Computed values

## TaTi₃Si₂Ge₂ (No. 25), Mo on the Ta site (Mo(Ta)), substitution level 1/4
HSE06 results
density of states within about 0.4 eV of the Fermi level: 0.384 states/eV per atom

## Ti3Cu2Pb3 (P-62m)
r²SCAN results
density of states within about 0.4 eV of the Fermi level: 0.727 states/eV per atom

## GeBi₂S₄ (No. 166), 2D sheet, 2-layer
LDA results
remark: doubtful
hole mass (harmonic mean over directions): 1.254 m_e

## BaMg2AgGe (I4mm), neutral Ge-on-Ag antisite, 25-atom cell
HSE06 results
density of states within about 0.4 eV of the Fermi level: 0.311 states/eV per atom

## Ca₅SbP₂ (No. 140), neutral Ca self-interstitial (Caᵢ), supercell size: 32 atoms, reference: pure elements
PBEsol results
formation energy: 2.46 eV

## LaScC (No. 59), Ba on the La site (Ba(La)), substitution level 1/12
SevenNet-l3i5 (machine-learned potential) results
remark: doubtful: it relaxed to a cell whose proportions differ from the given one's by over 8%
substitution energy: 0.37 eV

## Cd2ZnSe3 (P3m1)
PBEsol results
calculated smallest direct gap: 0.551 eV
observed: Cd2ZnSe3 (alloy, P63mc): band gap = 1.99 eV (295 K, photoluminescence)

## Cu₃AsS₄ (No. 215), F on the S site (F(S)), substitution level 1/16
HSEsol results
remark: doubtful: the average over energy may be far from the value at the Fermi level itself, and can even change the other way
density of states within about 0.4 eV of the Fermi level: 0.212 states/eV per atom

## CeTi₂O₆ (No. 162)
PBEsol results
elastic Debye temperature: 497.1 K

## Fe₃PtPdNi₃ (No. 99), neutral Ni on the Pt site (Ni(Pt)), supercell size: 32 atoms, reference: pure elements
r²SCAN results
formation energy: 0.73 eV

## Au₃Cu (No. 166), (112̄0) face, 5.7 Å thin film
HSE06 results
work function: 4.69 eV

## Co6PdNi (P3m1), (11-20) surface, 3.8 Å film
r²SCAN results
density of states within about 0.2 eV of the Fermi level: 0.834 states/eV per atom
spin polarisation near the Fermi level: -72.22 %
largest spin moment on one atom: 2.217 μB

## NiTeO₄ (No. 74), (110) face, 4.3 Å thin film
HSE06 results
remark: not the ground state
surface energy: 0.72 J/m2

## MgHg2Te3 (Imm2), (010) surface, 13.8 Å film
PBEsol+D3(BJ) results
electron affinity: 4.42 eV

## RuIr₄ (No. 87), (110) face, 17.1 Å thin film
optB88-vdW results
remark: doubtful: it includes the strain energy of another functional's geometry
surface energy: 3.46 J/m2

## Al₃GaGe₂O₁₀ (No. 8)
r²SCAN results
remark: doubtful
hole mass (harmonic mean over directions): 2.898 m_e

## RhAsTe, thin (001)-oriented layer, thickness ~12 Å, Bi replacing the outermost As atoms
HSE06 results
electron affinity: 4.28 eV

## Ta₄Se₃S₅ (No. 8)
MS-PBEl results
remark: doubtful: it includes the strain energy of another functional's geometry
energy of mixing from TaS2 and TaSe2 in the R-3m structure: -0.126 meV/atom

## Hf4NO (P21/c), (001) surface, 14.0 Å film
mBEEF results
work function: 3.83 eV

## HfZrN₂ (No. 187)
PET-OMat-S (machine-learned potential) results
formation energy: -1.77 eV/atom

## Y₄Ir₃Au (No. 123)
HSE06 results
formation energy: -0.91 eV/atom

## SrAuAg (Pnma), Ba substituting for Sr, 1 in 8
PBEsol results
density of states within about 0.4 eV of the Fermi level: 0.345 states/eV per atom

## LaAu5 (P6/mmm), Zn substituting for Au (6-fold site), 6.67% Zn
r²SCAN results
density of states within about 0.4 eV of the Fermi level: 0.548 states/eV per atom

## SiN2 (Pa-3), Sn substituting for Si, 1 in 16
SevenNet-l3i5 (machine-learned potential) results
substitution energy: 4.25 eV